First-principles data

We ran r²SCAN on the magnesium vanadium oxide MgV2O6 (C2/m, No. 12) (remark: doubtful: this method may have relaxed the cell to another structure than the given one) and found that its volume is 13.0 Å³ per atom. Experimentally, MgV2O6 (C2/m) has a volume of 11.28 Å³/atom (diffraction).